Calculated properties

At the HSE06 level, FeAgO4 (iron silver oxide) (space group I-4) (biaxial ε∥ = -0.8%, (100) plane) shows a magnetic moment of 0.2 μB per atom.

According to r2SCAN+rVV10, TaNbVWTe8 (space group Cm) (+4.5% (100) biaxial strain, out-of-plane dimension fixed) (remark: doubtful) has a magnetic moment of 0.2 μB per atom.

At the rev-vdW-DF2 level, CdCl2-type CoCl2 shows a magnetic moment of 1.0 μB per atom.

At the PBEsol level, LaCo2GeSb (space group P4/nmm) (same cell size and shape as LaAg2GeSb) shows a magnetic moment of 0.1 μB per atom.

At the r2SCAN level, SrCoAlO6 (strontium cobalt aluminum oxide) (space group P-31c) (same cell size and shape as SrCoGaO6) (remark: doubtful: two programs disagree under PBEsol) shows a magnetic moment of 0.4 μB per atom.

According to LDA, intermetallic Cr3Pd (space group Pm-3n) (same cell size and shape as V3Pd) has a magnetic moment of 0.0 μB per atom.

At the PBEsol level, Y2CoNi4Si3 (space group P-4m2) (+2% uniaxial strain along [100], other dimensions held) shows a magnetic moment of 0.2 μB per atom.

According to LDA, CrSb2 (chromium antimonide) (space group Pnn2) (+1% uniaxial deformation along [100]) has a magnetic moment of 0.0 μB per atom. Measurements on unstrained CrSb2 (I4/mcm) find a saturation moment per atom of 0.4 μB (saturation moment).